Crystal, Space group, Case, measured, Functional, Result
β-Si3N4, No. 176, started as P63, "volume = 10.39 Å³/atom (200 K, diffraction)", GFN1-xTB (tight binding), mean atomic volume 11.3 A^3/atom
ordered In0.75Ga0.25Se, No. 156, -, -, PBE+D3(BJ), unit-cell parameter a 3.954 Å; c-axis length 16.55 Å; calculated density 5.409 g cm⁻³; average nearest-neighbour interatomic distance 2.612 Å; shortest center-to-vertex distance in the Ga coordination polyhedron 2.538 Å; longest Ga–neighbour distance in the first coordination sphere 2.619 Å
MnFe2Ni9, No. 123, -, -, PBEsol, electronic density of states near the Fermi level (within about 0.4 eV) 0.845 states/eV per atom; electron spin polarization in an energy window around E_F -34.01 %; maximum site-projected spin moment 3.219 Bohr magnetons
Si2CGe, No. 115, -2% biaxial strain in the (001) plane, -, LDA, mean atomic volume 14.3 A^3/atom